Computed values

Cr2(SO4)3 in R-3 by PBEsol => volume per atom 12.4 A^3/atom; vs experiment: volume = 12.30 Å³/atom (diffraction)
perovskite KCoF3 in Pm-3m by r²SCAN+D3 => volume per atom 13.2 A^3/atom; vs experiment: volume = 13.49 Å³/atom (diffraction)